Computed values

Formula; Space group; System; observed; Method; Remark; Result
RhCo5Mo2; #38; -; -; r²SCAN-L; -; "density of states N(E) averaged over approximately E_F ± 0.2 eV 0.666 states/eV per atom; spin polarization ratio near the Fermi energy -3.22 %; maximum atom-resolved spin moment 0.689 Bohr magnetons"
C6FI2N3O6; C2; at 0.5 GPa; -; rVV10; -; hole effective mass (harmonic mean over directions) 3.497 m₀
Cd10Au3AgMg2; #8; -; -; DFT (PBEsol); -; calculated bandgap 0.00 eV
Pb2CaO5; #15; -; -; HSE06 hybrid DFT; -; formation energy per atom -1.32 eV per atom
MoZrSnS6; #156; -; -; r²SCAN+rVV10; -; atomic volume 21.2 Å³ per atom
Na3BrI2; #9; 56% unlike-species pairs, P1 ordering; -; DFT (PBEsol); -; formation energy per atom -1.41 eV per atom
NiSrSeO6; #149; -; -; r2SCAN meta-GGA; -; "ρ 4.811 g/cm^3; ⟨d_NN⟩ 1.885 Å; unit cell dimension a 4.848 Å; c lattice constant 5.447 Å; average distance from the Se site to its 6 nearest neighbors 1.800 Å"
Cd4PbSe5; #82; -; -; DFT (PBEsol); -; atomic volume 30.1 Å³ per atom
Ba3OS2; #164; 17% unlike-species pairs, P3m1 ordering; -; DFT-LDA; doubtful: it includes the strain energy of another functional's geometry; formation energy per atom -2.35 eV per atom
tetragonal yttrium orthoniobate; #88; at 8 gigapascals; -; r2SCAN meta-GGA; -; volume change -5.069 %
hcp elemental chromium; -; -; Cr (Im-3m): volume = 11.99 Å³/atom (diffraction); r2SCAN meta-GGA; -; atomic volume 11.6 Å³ per atom
NaBaCoH6; F-43m; -; -; DFT-LDA; -; calculated min. direct gap 1.701 eV